wurtzite zinc monosulfide, single point on the r2SCAN geometry by DD-RSH-CAM with spin-orbit coupling → theoretical band gap 4.12 eV [experiment: band gap 3.91 eV (2H, 2 K, gap at Gamma)]
pentasilver orthoperiodate (R-3c) by LAK → formation energy -0.43 eV/atom
orthorhombic lithium copper vanadate by r2SCAN (remark: in its own antiferromagnetic order) → magnetic moment 0.00 μB/atom [experiment: saturation moment per atom 0.1643 μB (single crystal, in a saturating field, along c, 1.3 K, pulsed-field magnetisation)]
WAl4 (Cm) by RPBE → formation energy -0.14 eV/atom
ZnAl2O4 spinel (Fd-3m), on the r2SCAN structure by G0W0 from HSE06 → theoretical least direct gap 7.60 eV
rutile iron difluoride by B3LYP → formation energy -2.68 eV/atom [experiment: formation enthalpy -702.9 kJ/mol (298 K)]
KSbSe2 (P-1), cell and ions relaxed in r2SCAN+rVV10 by CAM-B3LYP → theoretical band gap 4.58 eV
bismuthyl iodate (Pca21), cell and ions relaxed in r2SCAN+rVV10 by QSGW with the vertex → theoretical band gap 4.48 eV [experiment: optical gap 3.13 eV (orthorhombic, powder, 298 K, indirect, UV-vis diffuse reflectance)]
chalcopyrite ZnSnP2 (I-42d) by HSE06 (remark: of the electrons alone, at long wavelengths) → refractive index 3.10, birefringence 0.0149
Ca3Ga3TaSi2O14 (P321) by AM05 → elastic constant C33 215 GPa, elastic constant C44 15.3 GPa, elastic constant C66 36.9 GPa [experiment: C33 218.3 GPa (4.2 K, ultrasonic pulse-echo), C44 41.7 GPa (296 K, at constant electric field), C66 38.3 GPa (4.2 K, ultrasonic pulse-echo)]
claudetite I (arsenious oxide), cell and ions relaxed in r2SCAN+rVV10 by HSE06 with spin-orbit coupling → theoretical least direct gap 5.22 eV [experiment: band gap 4.0 eV (monoclinic)]
zircon-type ytterbium vanadate by r2SCAN → cohesive energy 6.09 eV per atom
gold (Fm-3m) by BLYP → volume 19.4 Å³/atom [experiment: volume 16.88 Å³/atom (293 K, diffraction)]
Ba3MgNb2O9 (P-3m1) by RPBE → volume 14.4 Å³/atom [experiment: volume 13.65 Å³/atom (diffraction)]
Ti2AlC MAX phase (P63/mmc) by SCAN → magnetic moment 0.00 μB/atom
AlH3 (R-3c) by B3LYP → theoretical band gap 3.08 eV [experiment: optical gap 3.72 eV (powder, UV-vis diffuse reflectance absorption edge)]
uranium diarsenide (P4/nmm) by vdW-DF-cx → spin moment of U 1.40 μB [experiment: ordered moment 1.6 μB (for U, 4.2 K)]
BaNd2Ti3O10 (P21/m) by r2SCAN+D4 (remark: it relaxed far from the starting structure) → lattice constant a 7.678 Å, lattice constant b 7.606 Å, lattice constant c 14.433 Å, cell angle β 97.59 degrees
monoclinic boron trisulfide by rVV10 → volume 19.7 Å³/atom [experiment: volume 20.04 Å³/atom (diffraction)]
LaVO4 (P21/c) by PBEsol, harmonic, on the crystal relaxed again in that → highest phonon at Γ with LO-TO splitting 928 cm⁻¹
AlN (F-43m) by AM05 (remark: without LO-TO splitting) → highest zone-center phonon 650 cm-1 [experiment: AlN (F-43m): highest zone-centre phonon 646 cm⁻¹ (film, infrared spectroscopic ellipsometry)]
yuanjiangite (AuSn) by r2SCAN, corrected for spin-orbit coupling → formation energy -0.14 eV/atom [experiment: formation enthalpy -30.1 kJ/mol, or -0.156 eV/atom (NiAs type, 298 K)]
hematite (diiron trioxide) by LDA → isotropic shear modulus 125 GPa, isotropic Young's modulus 330 GPa, isotropic Poisson's ratio 0.320, elastic constant C11 447 GPa, elastic constant C12 205 GPa, elastic constant C13 257 GPa [experiment: shear modulus 91 GPa, Young's modulus 275 GPa (hematite), Poisson's ratio 0.28 (hematite), C11 355.9 GPa (single crystal, 298 K, ultrasonic)]
β-trigermanium tetranitride by B3LYP → volume 12.6 Å³/atom